First-principles data

crystal	symmetry	system	theory	result	experiment
tetragonal Ni3Ta	I4/mmm	on the lattice of TaPd3	LDA	average DOS within approximately ±0.2 eV of the Fermi level 0.505 states/eV per atom; mean Fermi speed 3.561 10⁵ m/s; largest single-site spin moment (m_max) 0.000 μB	-
orthorhombic O4TaV	Cmmm	-	MS2	theoretical band-gap energy 0.0 eV	-
eta-AuSn4	Ccce	-	revTPSS	cell volume per atom 25 Å³ per atom	AuSn4 (Aea2): volume 24.84 Å³/atom (diffraction)
cubic perovskite NbO3Sr	Pm-3m	-	AM05	average DOS within approximately ±0.2 eV of the Fermi level 0.233 states/eV per atom	-